Calculated properties

## FeNi5 [Cmmm]
vdW-DF-C09 results
net spin moment: 0.98 Bohr magnetons per atom

## ordered Cd0.4Hg0.4Zn0.2Se [Cm]
PET-MAD-S 1.6 (machine-learned potential) results
volume per atom: 27.8 A^3/atom

## 2H-WS2 [P63/mmc]
r2SCAN+D3(BJ) results
volume per atom: 18.0 A^3/atom
experimental value: volume 17.68 Å³/atom (diffraction)

## MgVGe [P4/nmm]
HSEsol results
elastic stiffness c33: 220.7 GPa
elastic stiffness c44: 59.41 GPa
Poisson's ratio (Voigt–Reuss–Hill average): 0.254
polycrystalline longitudinal sound velocity: 6.052 km/s
aggregate shear-wave velocity V_S: 3.476 km/s
Debye temperature derived from elastic moduli: 454.6 K

## Ti2NiAl3 [R-3m]
DFT-PBEsol results
remark: without LO-TO splitting
highest Γ-point phonon frequency: 541 cm-1

## Sc2BiSbO8 [Cmmm]
DFT-PBEsol results
average electron effective mass: 0.27 m_0

## V2B3 [Cmcm]
DFT (LDA) results
density of electronic states g(E) within roughly 0.2 eV on either side of the Fermi level: 0.399 states/eV per atom

## AuInSn2 [P4mm]
DFT (LDA) results
density of electronic states g(E) within roughly 0.2 eV on either side of the Fermi level: 0.454 states/eV per atom